First-principles data

KBeSb (P6$_3$/mmc, no. 194); DFT (PBEsol); B$_0$: 33 GPa
CoNiAl$_2$ (P2/m, no. 10); MEAM (force field); B$_0$: 160 GPa
Hf$_3$VSi$_8$ (C222, no. 21); PET-OMat-S (machine-learned potential); B$_0$: 142 GPa
MgPbO$_2$ (P4mm, no. 99); rev-vdW-DF2; B$_0$: 33 GPa
PbGe$_3$ (P3m1, no. 156); PET-MAD-S 1.6 (machine-learned potential); B$_0$: 51 GPa
ZrTi$_2$PtSi$_4$ (Pm, no. 6); PET-OMat-S (machine-learned potential); B$_0$: 119 GPa
B2 CoAl; SevenNet-l3i5 (machine-learned potential); B$_0$: 183 GPa; vs lab value: bulk modulus 162 GPa
ReSeTe (P-3m1, no. 164); rVV10; B$_0$: 39 GPa